Calculated properties

[SevenNet-0+D3(BJ) (machine-learned potential)] Li4GeS2O2 (Cmcm): cell volume per atom = 13.8 Å³ per atom
[DFT (PBE)] In3AlNP3 (Amm2), neutral missing In atom (VIn) (next to 1 N), 32 atoms/cell (remark: doubtful: the result may have an error that comes from the set-up or the analysis): average outward movement of the atoms coordinating the defect site = 0.437 Å
[DFT (r2SCAN)] Sc2Ni2Sn(100) surface (P4/mbm), d_slab = 3.6 Å (remark: doubtful: it includes the strain energy of another functional's geometry): specific surface energy = 1.55 J/m^2
[DFT (PBE)] TiCu (P-6m2): ΔH_f = 0.10 eV per atom [observed: TiCu (P4/nmm): formation enthalpy = -22.2 kJ/mol (powder, calorimetry)]
[DFT (PBE)] yttrium disilicide (YSi2) (P6/mmm), Hf dopant on an Y site (HfY), on 1 of 12 sublattice sites: DOS within ~0.4 eV of E_F = 0.514 states/eV per atom
[HSE06@PBE] In2AlP3(010) surface (Imm2), d_slab = 18.2 Å: theoretical direct band gap = 2.231 eV
[HSE06@PBE] orthorhombic zinc germanium nitride(100) surface (Pna21), d_slab = 13.8 Å: theoretical direct band gap = 2.248 eV [observed: bulk ZnGeN2 (Pna21): band gap = 3.4 eV (photoluminescence)]
[DFT (r2SCAN)] CdZnSe2(11-20) surface (R3m), d_slab = 16.8 Å (remark: doubtful: it includes the strain energy of another functional's geometry): specific surface energy = 0.33 J/m^2